Computed values

When PdAgCuIn (space group P3m1) is calculated with PET-OMat-S (machine-learned potential) (remark: without LO-TO splitting), the maximum zone-center phonon frequency (no LO-TO splitting) is 201 1/cm.
When the (11-20) Ga2NP surface (space group P3m1, No. 156) (film 7.1 angstroms in thickness) is calculated with PW91, the conduction band minimum below the vacuum level is 4.31 eV.
We ran r²SCAN+rVV10 on MoNb2S8W (space group Pmm2, No. 25) (remark: doubtful: it includes the strain energy of another functional's geometry) and found that its E_form is -1.11 eV/atom.
When the (110) surface of SnP (space group I4mm) (13.5 Å film) is calculated with WC (remark: doubtful: it includes the strain energy of another functional's geometry), the E_surf is 0.58 J/m^2.
When La2OS2 (space group Pnma) is calculated with DFT (PBEsol), the V/N is 22.3 Å³ per atom.
When the (100) AsBaNi2P surface (space group I4mm, No. 107) (film 4.0 angstroms in thickness) is calculated with DFT (PBEsol), the work function is 4.50 eV.
We ran PET-OMAD-S+D3(BJ) (machine-learned potential) on a sheet of gamma-InSe (1-layer) and found that its cleaving energy is 0.50 J/m^2.
We ran DFT (PBE) on a neutral cobalt vacancy in CoSiTi (space group P31m, No. 157) (periodic cell with 27 atoms) and found that its D(E) averaged from about 0.4 eV below to about 0.4 eV above EF is 0.748 states/eV per atom.
We ran DFT-LDA on Ge4SSe3 (space group Pm, No. 6) and found that its calculated E_gap is 0.90 eV. When GeS0.25Se0.75 (alloy, Pnma) is measured, the band gap is 1.27 eV (nanostructure, diffuse reflectance).
When rhombohedral BaO3Ti is calculated with HSE03, the calculated E_gap is 3.77 eV. Measurements on BaO3Ti (P4mm) find a band gap of 3.1 eV (powder, diffuse reflectance).
When Ga3Al2NP4 (space group R3m) is calculated with PET-OMat-S (machine-learned potential), the Voigt–Reuss–Hill shear modulus is 46.35 GPa, the isotropic Young's modulus in the Voigt–Reuss–Hill (VRH) scheme is 117.2 GPa, the second-order elastic constant C11 is 144.9 GPa, the second-order elastic constant C12 is 55.44 GPa, the second-order elastic constant C13 is 40.77 GPa and the second-order elastic constant C33 is 185.2 GPa.
We ran RPBE on the (100) ferroelectric orthorhombic O2Zr surface (film 8.0 angstroms in thickness) (remark: doubtful: the cells may differ in a second way, such as a distortion that only some of them made, so their differences needn't come from the stated change) and found that its calculated E_gap is 3.72 eV. As measured, bulk O2Zr (phase not stated) has a band gap of 5.8 eV (indirect).
When a cadmium substitutional on indium in Ga3InSSe3 (space group P3m1, No. 156) (substituted fraction x = 1/4) is calculated with PBE+D3(BJ), the substitutional energy is 0.88 eV.
When rutile GeO2 is calculated with PBE+D3(BJ), the calculated E_gap is 1.17 eV. As measured, it has a band gap of 4.68 eV (rutile).
When a bismuth substitutional on selenium (next to 6 Ge) in a sheet of Ge2SbScSe5 (dopant: Bi, 20%) is calculated with DFT (PBEsol) (remark: doubtful), the work function is 4.82 eV.
We ran optB88-vdW on the (111) HgPt3 surface (space group Pm-3m, No. 221) (film 11.6 angstroms in thickness) and found that its work function is 5.09 eV.
We ran DFT (PBEsol) on neutral hydrogen in an interstitial position in wurtzite MgO (periodic cell with 48 atoms) and found that its maximum atomic displacement in the host lattice is 0.816 angstrom.
We ran LAK on the (100) C3Ge2Si5 surface (space group C2, No. 5) (film 15.3 angstroms in thickness) (remark: doubtful: it includes the strain energy of another functional's geometry) and found that its E_surf is 1.68 J/m^2.
When the (100) MnNaP surface (space group P4/nmm, No. 129) (film 7.5 angstroms in thickness) is calculated with DFT-LDA (remark: doubtful: it includes the strain energy of another functional's geometry), the E_surf is 1.40 J/m^2.
We ran DFT (PBEsol) on AlGaInP3 (space group Cm, No. 8) (remark: doubtful) and found that its conduction-band effective mass is 0.35 m_0.
We ran DFT-LDA on a sheet of MoSeTe (space group C2/m, No. 12) (1-layer) and found that its E_form is -0.39 eV/atom.
When AgCl2Cu (space group P-4m2, No. 115) is calculated with GFN1-xTB (tight binding) (remark: doubtful: the cell and its end members may not have kept one structure), the CuCl–AgCl mixing energy (F-43m endmembers as reference) is -11.08 meV atom⁻¹.
When Pb2SSe (space group R-3m, No. 166) is calculated with DFT (PBEsol), the V/N is 26.9 Å³ per atom.
We ran DFT (PBE) on the (100) PdPtSi surface (space group I-4m2, No. 119) (film 10.1 angstroms in thickness) and found that its E_surf is 1.26 J/m^2.